How well do first-principles methods describe C6H18AsCl2NSi2 (P-1)?

Volume: calculated: r²SCAN+rVV10 11.12 Å³/atom | experiment: 11.81 Å³/atom (173 K, diffraction)